First-principles data

Task: estimate the DFT-LDA result for a (010) film of CuAl2 (~8 Å thick ({110} of the parent cubic lattice), outermost Cu replaced by Ru) (remark: doubtful).
Answer: density of states within about 0.2 eV of the Fermi level 0.394 states/eV per atom

Task: estimate the DFT (PBEsol) result for the (11-20) surface of TaNiGa [P-6m2] (4.1 Å film).
Answer: density of states within about 0.2 eV of the Fermi level 0.950 states/eV per atom

Task: estimate the r2SCAN meta-GGA result for the (100) facet of Ag3Ba2Se2S2 [I4/mmm] (t_film = 9.5 Å).
Answer: surface energy 0.43 J/m²

Task: estimate the r2SCAN meta-GGA result for a rhenium substitutional on zirconium (4-fold site) in Zr3GeO8 [I-42m] (1/12 substitution).
Answer: net spin moment of the cell 1 μB and largest spin moment on one atom 0.543 μB

Q: What does HSE06+D3 give for Bi2Sb2S3Te3 [Pm]?
A: The mean distance from Bi to its 6 nearest neighbours is 2.969 Å.

Q: What does HSE03 give for the (001) surface of NiAu6Cu5 [Immm] (17.9 Å film)?
A: The computed band gap is 0.00 eV.

Q: What does AM05+U give for a bismuth substitutional on zinc in Zn4CsP3 [P4/mmm] (1/16 substitution)?
A: The computed gap between filled and empty levels is 0.000 eV.

Q: What does vdW-DF2 give for the (11-20) surface of BaLa2Co [R-3m] (6.0 Å film) (remark: doubtful: it includes the strain energy of another functional's geometry)?
A: The surface energy is 0.60 J/m².

When BaCu2O2 (I41/amd) is measured, the volume is 16.48 Å³/atom (diffraction).
Q: What does DFT (PBEsol) give for BaCu2O2 [I41/amd]?
A: The volume is 16.0 Å³ per atom.

Q: What does r2SCAN+D3(BJ)+SOC give for the (100) facet of Zn2Pd5Mg [I4/mmm] (t_film = 8.2 Å)?
A: The work function is 4.46 eV.

Task: estimate the DFT-LDA result for a neutral C interstitial in Hf5Nb3CN7 [Pm] (32-atom cell, from the pure elements) (remark: doubtful: it includes the strain energy of another functional's geometry).
Answer: formation energy 4.49 eV

Task: estimate the DFT (PBEsol) result for Ge3C [R-3m].
Answer: lowest optical phonon at the zone centre (negative if imaginary) 49.23 cm⁻¹

Q: What does DFT-LDA give for Mg3CTe [Pm-3m]?
A: The volume is 17.2 Å³ per atom.

Q: What does r2SCAN meta-GGA give for Mo5WN6 [R32]?
A: The lattice constant a is 4.958 Å and the lattice constant c is 17.08 Å.

Task: estimate the rMS-RPBEl result for an iron substitutional on titanium in RhTi2 [I4/mmm] (1/18 substitution).
Answer: density of states within about 0.4 eV of the Fermi level 0.676 states/eV per atom, spin polarisation near the Fermi level 10.19 %, net spin moment of the cell 2.844 μB and largest spin moment on one atom 2.823 μB

Task: estimate the MACE-MPA-0 (machine-learned potential) result for a nickel substitutional on copper in Al4CuPd3La2 [P-4m2] (1/4 substitution).
Answer: substitution energy -0.32 eV

Q: What does DFT-LDA give for GaIn2AlTeSeS2 [Pm]?
A: The mean electron effective mass is 0.28 electron masses.

Task: estimate the PET-OMat-S+D3(BJ) (machine-learned potential) result for the (110) facet of CoKRb2H6 [Fm-3m] (t_film = 5.9 Å).
Answer: surface energy 0.44 J/m²

Q: What does r2SCAN meta-GGA give for a neutral O vacancy (next to 2 Ti) in Pb2ZrTiO6 [P4mm] (30-atom cell)?
A: The mean outward shift of the defect site's first shell of neighbours is 0.164 Å and the largest shift of a host atom is 0.274 Å.

Q: What does DFT (PBEsol) give for ZnHf3O [Cmcm]?
A: The lowest optical phonon at the zone centre (negative if imaginary) is 78.05 cm⁻¹.

Task: estimate the HSE06 hybrid DFT result for a neutral vacancy on the lithium sublattice in TaSr3LiO6 [R-3c] (cell size N_atoms = 44).
Answer: computed widest gap near the Fermi level 5.275 eV, computed gap between filled and empty levels 0.000 eV, net spin moment of the cell 1 μB and largest spin moment on one atom 0.144 μB

Q: What does vdW-DF3-opt2 give for the (100) facet of AgPdSrSi2 [I-4m2] (t_film = 6.5 Å)?
A: The work function is 4.09 eV.

Q: What does r2SCAN meta-GGA give for a selenium substitutional on oxygen in infinite-layer barium cuprate (1/16 substitution)?
A: The substitution energy is 3.28 eV.

Task: estimate the DFT (PBEsol) result for Sn3In3Cu4Sb2 [Cm].
Answer: volume 21.5 Å³ per atom

Q: What does DFT (PBEsol) give for the (11-20) facet of Zn4HgSe2Te3 [R3m] (t_film = 8.5 Å)?
A: The surface energy is 0.22 J/m².

Task: estimate the HSE06 hybrid DFT result for a carbon substitutional on oxygen in zinc silicate (Zn2SiO4) [I-42d] (1/16 substitution).
Answer: computed gap between filled and empty levels 2.374 eV

Q: What does vdW-DF2 give for a neutral vacancy on the hafnium sublattice (site 1 of 2) in a sheet of PtHf3S8 (cell size N_atoms = 36)?
A: The electron affinity is 5.12 eV.

Task: estimate the MS1 result for a cadmium substitutional on zinc in ZnMgSr [P-6m2] (1/12 substitution).
Answer: density of states within about 0.4 eV of the Fermi level 0.715 states/eV per atom

Q: What does PBEsol+D3 give for the (010) facet of Sn2SrCs2Se4 [C2/m] (t_film = 6.3 Å) (remark: doubtful: the cells may differ in a second way, such as a distortion that only some of them made, so their differences needn't come from the stated change)?
A: The computed smallest direct gap is 1.635 eV.

Task: estimate the WC result for Ba2CaTcO6 [I4/m].
Answer: density of states within about 0.4 eV of the Fermi level 0.508 states/eV per atom

Task: estimate the PET-OMat-S (machine-learned potential) result for Mg2Co3Ga [P63/mmc].
Answer: lowest optical phonon at the zone centre (negative if imaginary) 100.7 cm⁻¹

Task: estimate the DFT (PBEsol) result for the neutral hydrogen interstitial in body-centered cubic strontium (cell size N_atoms = 32).
Answer: density of states within about 0.4 eV of the Fermi level 1.333 states/eV per atom